Calculated properties

At the DFT-r2SCAN level, GaBNSb in P3m1 (+3.6% biaxial strain in the (0001) plane, other dimensions held) shows a mean nearest-neighbour distance of 1.890 angstrom, a minimum first-shell coordination distance d<sub>min</sub> of B of 1.557 angstrom and a longest center-to-vertex distance in the B coordination polyhedron of 1.557 angstrom. According to SevenNet-0 (machine-learned potential), AgIrCuAl<sub>3</sub> in P2/m (remark: without LO-TO splitting) has a highest Γ-point phonon frequency of 368 1/cm. According to DFT-HSE06, Pd<sub>4</sub>CuIn in P3m1 (remark: doubtful) has a highest spin magnetic moment among all atomic sites of 0.448 μ_B. According to SCAN, anatase-type ZrO<sub>2</sub> in I4<sub>1</sub>/amd has an atomic volume of 14 Å3/atom. Measurements on ZrO2 (P21/c) find a volume of 11.72 Å³/atom (diffraction). According to MACE-MPA-0+D3(BJ) (machine-learned potential), SnGeTiO<sub>6</sub> in P312 has a lowest ω<sub>opt</sub>(Γ) (< 0 if imaginary) of 128.5 1/cm. According to DFT-r2SCAN, ordered Ge<sub>0.125</sub>Si<sub>0.875</sub> in Cm (-1.6% biaxial strain in the (001) plane) has a lowest ω<sub>opt</sub>(Γ) (< 0 if imaginary) of 96.47 1/cm. According to SG4, BaMgSe<sub>2</sub> in P6<sub>3</sub>/mmc has a C33 of 97.31 GPa, a C44 of 28.43 GPa, a Poisson's ratio ν<sub>H</sub> in the Hill approximation of 0.289, a polycrystalline longitudinal elastic wave velocity v<sub>l</sub> of 4.040 km s⁻¹, an aggregate shear-wave velocity V<sub>S</sub> of 2.201 km s⁻¹ and a Debye temperature from elastic constants of 245.2 K. At the DFT-r2SCAN level, HfTaTiSi<sub>6</sub> in P2 shows a ρ(300 K) of 13 μΩ·cm. According to PET-OMAD-S (machine-learned potential), CdIn<sub>2</sub>GeAs<sub>4</sub> in I-42m has a VRH shear modulus G of 26.32 GPa, a polycrystalline Young's modulus (Hill) of 68.34 GPa, a C11 of 80.82 GPa, a C12 of 45.48 GPa, a C13 of 44.77 GPa and a C33 of 76.58 GPa. According to DFT-r2SCAN, Mg<sub>2</sub>SnO<sub>4</sub> in Imma has a theoretical bandgap energy of 2.2 eV. At the DFT-r2SCAN level, Cu<sub>3</sub>YAl<sub>2</sub>O<sub>6</sub> in C2/m shows a formation energy of -2.4 eV per atom. At the DFT-HSE06 level, Mg4RhPd2Au in R-3m shows a N(E) within ~0.2 eV of E<sub>F</sub> of 0.371 states/eV per atom.